Computed values

We ran DFT (PBEsol) on SrGe$_4$ (#139) and found that its V/N is 22.2 Å³ per atom.

We ran LAK on Be$_2$MgP$_2$ (#164) and found that its V/N is 14.2 Å³ per atom.

When Zn$_3$STe$_2$ (#119) is calculated with Stillinger-Weber (force field), the V/N is 25.5 Å³ per atom.

We ran GFN1-xTB (tight binding) on InGaN2 (R3m) and found that its V/N is 14.9 Å³ per atom.

When B3 beryllium sulfide is calculated with DFT (PBEsol), the V/N is 14.2 Å³ per atom.

We ran Stillinger-Weber (force field) on Zn$_2$SSe (#115) (under biaxial strain of -3% in the (001) plane) and found that its V/N is 20.9 Å³ per atom.

We ran DFT (PBEsol) on MoVTiC$_2$ (#160) and found that its V/N is 10.9 Å³ per atom.

When ZnY (#166) is calculated with DFT (PBEsol), the V/N is 21.8 Å³ per atom. In experiments on ZnY (Pm-3m), the volume is 22.56 Å³/atom (diffraction).

We ran GFN1-xTB (tight binding) on zinc-blende GaP (F-43m) and found that its V/N is 22.5 Å³ per atom. Experiment gives GaP (F-43m) a volume of 20.24 Å³/atom (diffraction).

When rutile ruthenium(IV) oxide (P = 6 GPa) is calculated with GFN1-xTB (tight binding), the V/N is 10.2 Å³ per atom. In experiments on RuO2 (P42/mnm) at ambient pressure, the volume is 10.46 Å³/atom (diffraction).

When rocksalt potassium bromide is calculated with DFT (PBE), the V/N is 37.8 Å³ per atom. When it is measured, the volume is 35.94 Å³/atom (diffraction).

We ran PET-MAD-S 1.6+D3(BJ) (machine-learned potential) on zincblende aluminum arsenide (P = 2 GPa) and found that its V/N is 22.0 Å³ per atom. Measurements on AlAs (F-43m) at ambient pressure find a volume of 22.67 Å³/atom (diffraction).

We ran DFT (PBEsol) on NaPCO (#160) and found that its V/N is 21.3 Å³ per atom.

We ran LAK on delafossite silver indium oxide and found that its V/N is 15.4 Å³ per atom. Experiment gives it a volume of 14.63 Å³/atom (diffraction).

We ran DFT (PBE) on zincblende indium phosphide (#216) (P = 2 GPa) and found that its V/N is 25.6 Å³ per atom. Measurements on InP (F-43m) at ambient pressure find a volume of 25.27 Å³/atom (diffraction).

We ran PBE+U on copper aluminum diselenide (#166) and found that its V/N is 22.7 Å³ per atom. When CuAlSe2 (I-42d) is measured, the volume is 21.54 Å³/atom (diffraction).

When trigonal strontium digermanide is calculated with DFT (LDA), the V/N is 24.0 Å³ per atom. Experimentally, SrGe2 (P-3m1) has a volume of 25.11 Å³/atom (diffraction).

When antifluorite rubidium selenide (under biaxial strain of -0.75% in the (001) plane) is calculated with SevenNet-0 (machine-learned potential), the V/N is 44.4 Å³ per atom. Experiment gives unstrained Rb2Se (Fm-3m) a volume of 42.97 Å³/atom (diffraction).

When L10 CuNi is calculated with DFT (PBEsol), the V/N is 10.8 Å³ per atom.

When Sn$_3$GeO$_8$ (#71) is calculated with DFT (PBEsol), the V/N is 11.5 Å³ per atom.

We ran SCAN on tin monosulfide (#131) and found that its V/N is 26.3 Å³ per atom. Experiment gives SnS (Pnma) a volume of 24.31 Å³/atom (diffraction).

When hcp Mg (P63/mmc) is calculated with PET-OMat-S (machine-learned potential), the V/N is 22.7 Å³ per atom. In experiments on it, the volume is 23.79 Å³/atom (diffraction).

We ran DFT (PBEsol) on Fe$_2$Nb$_2$SbAs (#115) and found that its V/N is 16.0 Å³ per atom.

When YCsTe$_2$ (#166) is calculated with PET-OMAD-S (machine-learned potential), the V/N is 37.7 Å³ per atom.

We ran DFT (PBEsol) on NaCl-type hafnium carbide and found that its V/N is 12.2 Å³ per atom.

When rhombohedral germanium telluride (P = 0.5 GPa) is calculated with DFT (PBEsol), the V/N is 25.9 Å³ per atom. In experiments on GeTe (Fm-3m) at ambient pressure, the volume is 27.16 Å³/atom (diffraction).

When In$_2$PAs (#156) is calculated with DFT (PBEsol), the V/N is 26.8 Å³ per atom.

We ran DFT (r2SCAN) on zincblende boron phosphide (under uniaxial strain of -0.75% in the [111] direction) and found that its V/N is 11.6 Å³ per atom. As measured, unstrained BP (F-43m) has a volume of 11.77 Å³/atom (diffraction).

We ran DFT (PBE) on Ti2Mo2CN (I-4m2) and found that its V/N is 12.8 Å³ per atom.

We ran DFT (LDA) on SnAg$_3$ (#221) and found that its V/N is 17.5 Å³ per atom. As measured, SnAg3 (Pmmn) has a volume of 18.49 Å³/atom (diffraction).

We ran PET-OMAD-S (machine-learned potential) on SrBi3 (Pm-3m) and found that its V/N is 30.9 Å³ per atom.

We ran rigid-ion Morse (force field) on B3 zinc oxide (P = 10 GPa) and found that its V/N is 11.0 Å³ per atom. Experimentally, ZnO (P63mc) at ambient pressure has a volume of 11.90 Å³/atom (293 K, diffraction).